{"compound": "Ni3Fe", "space_group": "I4/mmm", "system": "-0.75% uniaxial strain along [110]", "method": "EAM (force field)", "volume [Å³ per atom]": 10, "experimental value": "unstrained Ni3Fe (Pm-3m): volume = 11.14 Å³/atom (diffraction)"}
{"compound": "vacancy-ordered double perovskite Rb2SnCl6", "system": "+3% strain along the [110] axis, no transverse cell relaxation", "method": "r2SCAN", "electron effective mass [electron masses]": 0.55}
{"compound": "NbSe2", "system": "2D sheet, fixed MoSe2 cell", "method": "revPBE", "lowest optical phonon at the zone centre (negative if imaginary) [cm⁻¹]": 125.8}
{"compound": "δ-NbN", "method": "r2SCAN", "density [g/cm³]": 8.275, "mean distance to the nearest neighbour [Å]": 2.205, "lattice constant a [Å]": 4.411, "mean distance from the Nb site to its 6 nearest neighbours [Å]": 2.205, "experimental value": "density = 8.4 g/cm³ (NaCl type), a = 4.4 Å (fcc)"}
{"compound": "Li4BaN2", "space_group": "I41/amd, #141", "method": "PBE", "calculated smallest direct gap [eV]": 1.090}
{"compound": "CaOs4Sb12 skutterudite", "method": "MACE-MPA-0 (machine-learned potential)", "volume [Å³ per atom]": 24}
{"compound": "GeSi2N4", "space_group": "Pm, #6", "system": "shear strain of +1.12% between the [001] and [010] directions", "method": "PBEsol", "energy relative to the unstrained cell [meV/atom]": 0.372, "shear stress [GPa]": 0.939}
{"compound": "tetragonal PbTiO3", "space_group": "P4mm, #99", "system": "+0.8% [110] uniaxial strain", "method": "PBEsol", "static dielectric constant": 100, "experimental value": "unstrained PbTiO3 (perovskite, P4mm): static permittivity = 200 (approximate value)"}